Computed values

Calculations on the hydrogen interstitial in orthorhombic GeSe2 (germanium diselenide) [Fdd2] with the study of a defect (r2SCAN, against HSE06's band edges, with one trapped carrier's self-interaction removed) yield a ΔHf of the defect at EF = E_VBM + Eg/2 in its most favorable growth limit of 1.33 eV.

With r2SCAN+rVV10, we obtain for rhombohedral ErTlTe2 [R-3m] a bulk modulus B of 37 GPa.

With r2SCAN+D4, we obtain for monoclinic Nb2Te [P21/m] an enthalpy of formation of -0.31 eV/atom.

With BEEF-vdW, on RPBE's structures, we obtain for a (101)-oriented surface of orthorhombic CaMgSi (calcium magnesium silicide) [Pnma] a ΔE_ads of H* (DFT, BEEF-vdW) of -0.71 eV, an adsorption energy ΔE_ads of CO calculated with the BEEF-vdW functional of -1.13 eV and a BEEF-vdW adsorption energy difference E_ads(H) − E_ads(CO) of 0.43 eV.

With r2SCAN+U ΔSCF, scaled to measurement, we obtain for triclinic W4Ba11O23 [P1] an estimated lowest 4f→5d absorption energy of Ce³⁺ of 2.60 eV.

With r²SCAN, we obtain for monoclinic Ta3ZrN6 [P21/m] a bulk modulus B of 324 GPa.

With HSE06+D3, we obtain for Hg2Ga(BC4N4)3(CN)4 [P3m1] a calculated E_gap with SO coupling of 6.06 eV, a ρ_calc of 2.29 g/cm^3 and a formation energy ΔEcp relative to the most competing phases of 711 meV per atom.

With HSE06, we obtain for tetragonal CaB2C2 [I4/mcm] a calculated bandgap of 0.99 eV.

Calculations on rhombohedral ZnInGaO4 (indium gallium zinc oxide) [R3m] with HSE06 yield an enthalpy of formation of -1.73 eV/atom.

With r2SCAN+rVV10, we obtain for Y3ZrO [Pm-3m] a bulk modulus B of 73 GPa.

Calculations on trigonal Zr3CN2 [P-3m1] with r²SCAN yield an enthalpy of formation of -1.66 eV/atom.

Calculations on a (10-10)-oriented surface of hexagonal Al3Ta5C [P63/mcm] (sites: 1) with RPA, on RPBE's structures yield an OH adsorption energy (RPA) of -1.48 eV.

With r2SCAN+rVV10, we obtain for a neutral Zn vacancy in Li2ZnBr4 [Pnma] (Zn-rich) a defect formation enthalpy ΔHf of 4.61 eV.

Calculations on a (111)-oriented surface of orthorhombic BaS3 (barium trisulfide) [P21212] with r2SCAN+rVV10 yield a surface formation energy of 0.41 J/m².

Calculations on Ti2TaNb [Fm-3m] with r²SCAN yield a ρ_calc of 8.64 g/cm^3, a formation energy ΔEcp relative to the most competing phases of 102 meV per atom, a cohesive energy per atom of 5.81 eV/atom and a density of states at the Fermi level of 1.17 per eV per atom.

Calculations on tetragonal SnNi15Fe4 [P4/mmm] with r²SCAN yield a bulk modulus B of 203 GPa.

With DD-r2SCANH with spin-orbit coupling, we obtain for monoclinic BaNa2Si2O6 [P21] an Eg^dir − Eg (DD-r2SCANH) of 0.00 eV.

Calculations on monoclinic NbRuO4 [C2/m] (no spin) with r²SCAN yield a ρ_calc of 6.43 g/cm^3, a cohesive energy per atom of 6.04 eV/atom and a density of states at the Fermi level of 0.513 per eV per atom.

With r²SCAN, we obtain for a (01-12)-oriented surface of rhombohedral Zn16PdTh2 [R3m] a surface formation energy of 1.33 J/m².

With r²SCAN, we obtain for Mg15ZrSi16O48 [Cmm2] a G-modulus of 117 GPa and a Young's modulus of 297 GPa.

With r²SCAN, we obtain for rhombohedral BiAu4P10 [R3m] a bulk modulus B of 89 GPa.

Calculations on a neutral oxygen-site vacancy in hexagonal ZrK2Si3O9 [P63/m] with HSE06 yield a vacancy-induced Δμ_tot of 0.00 μB.

Calculations on Bi3InO6 [Cmc21] with r2SCAN+rVV10 yield a ρ_calc of 8.86 g/cm^3, a formation energy ΔEcp relative to the most competing phases of 87 meV per atom and a cohesive energy per atom of 4.14 eV/atom.

Calculations on tetragonal Al2GeSe [I-42d] with HSE06 yield a calculated minimum direct band gap of 2.00 eV and a calculated E_gap with SO coupling of 1.80 eV.

With r²SCAN, we obtain for hexagonal Co12Y2P7 [P-6] a maximum local moment m_max of 1.44 μB, a saturation magnetization of 0.43 T, an abs((N_↑ − N_↓)/(N_↑ + N_↓)) at EF of 78 % and a magnetic energy difference ΔE = E_other − EFM (lowest-energy other order) of 13 meV per magnetic atom. In the lab, it shows a saturation moment per atom of 0.1762 μB (powder, 1.4 K, pulsed-field magnetisation up to 56 T).

With r²SCAN, we obtain for CuPtS2 [C2/m] a bulk modulus B of 69 GPa.

With r²SCAN, we obtain for orthorhombic Ga3Zn2Tb2 [Cmcm] an average energy of a set of vacancies of 1.66 eV.

Calculations on CuCdGaS3 [Cm] with DD-RSH-CAM with spin-orbit coupling yield a calculated DD-RSH-CAM minimum direct gap minus fundamental gap of 0.00 eV.

With r2SCANh, we obtain for triclinic Ca16Ge15SiO48 [P-1] a magnetization M of 0.00 μB/atom.

Calculations on C14 Fe2Hf [P63/mmc] with r²SCAN yield a V/N of 14.5 Å³/atom.

With DD-r2SCANH with spin-orbit coupling, we obtain for chalcopyrite Ga0.5Al0.5As [I-42d] a calculated bandgap of 2.14 eV.

With PBEsol, we obtain for tetragonal Al4CoFe3 [P4/mmm] a G-modulus of 114 GPa and a Young's modulus of 286 GPa.